CeAl (Cmcm): calculated and measured properties

### Formation energy
| source | value | notes |
|---|---|---|
| r2SCAN meta-GGA | -0.397 eV/atom | calculated |
| experiment | -92 kJ/mol, or -0.477 eV per atom | formation enthalpy, give or take 0.031, at 300 K, by direct isoperibol calorimetry |

### Net moment
| source | value | notes |
|---|---|---|
| HSE06 hybrid DFT | 0.515 μB/atom | calculated |
| r2SCAN meta-GGA | 0.485 μB/atom | calculated |
| BEEF-vdW | 0.445 μB/atom | calculated |
| MVS | 0.46 μB/atom | calculated |
| DFT (PBEsol) | 0.284 μB/atom | calculated |
| HSE12 | 0.514 μB/atom | calculated |
| PBEsol+SOC | 0.242 μB/atom | calculated |
| experiment | 0.8 μB | saturation moment per atom, in a saturating field, 2 K, magnetisation at 140 kOe |

### Density
| source | value | notes |
|---|---|---|
| DFT (PBEsol) | 6.231 g/cm³ | calculated |
| r2SCAN meta-GGA | 5.55 g/cm³ | calculated |
| experiment | 5.411 g/cm³ | rhombic, X-ray density |
| experiment | 5.43 g/cm³ | AlCe type, from lattice constants |